rev-vdW-DF2 predicts that SnCa3I8 [P3m1] has a conduction-band effective mass of 0.41 mₑ.

GGA-PBEsol gives B3 AlP an average electronic part of the relative permittivity of 8.320, an isotropically averaged refractive index n(λ → ∞) of 2.885 and a double refraction (ne − no) of 0.000. In the lab, AlP (F-43m) shows an electronic permittivity of 7.6 (cubic) and a refractive index of 3 (zincblende, 300 K).

HSE06@PBE predicts that GaBNAs [P-6m2] (+1% uniaxial strain along [11-20]) has a computed VBM–CBM gap of 1.03 eV.

PET-OMAD-S (machine-learned potential) predicts that SnSi3 [R3m] (remark: without LO-TO splitting) has a top zone-centre optical mode of 453 1/cm.

MACE-MPA-0 (machine-learned potential) predicts that Co2AlNi [P-6m2] has a formation energy of -0.07 eV atom⁻¹.

r2SCANh predicts that Pb2ZrTiO6 [P4mm] has a computed smallest direct gap of 3.989 eV.

PBEsol+SOC predicts that an atomically thin sheet of Mo2Re2S5Se3 (remark: doubtful) has a CBM depth below vacuum of 4.32 eV.

GGA-PBEsol predicts that Mo3WNb [Fmm2] (+2% biaxial strain in the (001) plane, other dimensions held) has a DOS within ~0.2 eV of EF of 0.522 states/eV per atom and an avg. in-plane stress (+ = tension) of 11.00 GPa.

r²SCAN predicts that Al2GaN3 [C222] (at 7.5 GPa) has a conduction-band effective mass of 0.38 mₑ.

RPBE predicts that Be2Cr [P63/mmc] (-1.6% biaxial strain in the (10-10) plane) (remark: doubtful) has a DOS within ~0.4 eV of EF of 0.372 states/eV per atom.

r²SCAN predicts that NaH2N [I-4] (remark: doubtful) has a hole conductivity effective mass (directional harmonic mean) of 4.665 mₑ.

GGA-PBE gives ZnTe [F-43m] (remark: without LO-TO splitting) a top zone-centre optical mode of 167 1/cm. As measured, it has a highest zone-centre phonon of 177 cm⁻¹ (zinc blende, single crystal, 300 K, off-resonance Raman).

GGA-PBE predicts that AlBi2ScO6 [R3] has a Voigt–Reuss–Hill shear modulus of 51.80 GPa, a Young's modulus (Voigt–Reuss–Hill average) of 138.3 GPa, an elastic stiffness c11 of 250.6 GPa, an elastic stiffness c12 of 132.7 GPa and an elastic stiffness c13 of 97.69 GPa.

revPBE+D3(BJ) predicts that Hg4SSeTe2 [Pm] has a computed VBM–CBM gap of 0.00 eV.

DFT-LDA predicts that WCrN2 [P-6m2] (-0.5% biaxial strain in the (0001) plane) has a magnetic moment of 0.00 μB/atom.

GGA-PBEsol gives NbTaNa2O6 [R3] a mean atomic volume of 11.9 Å3/atom.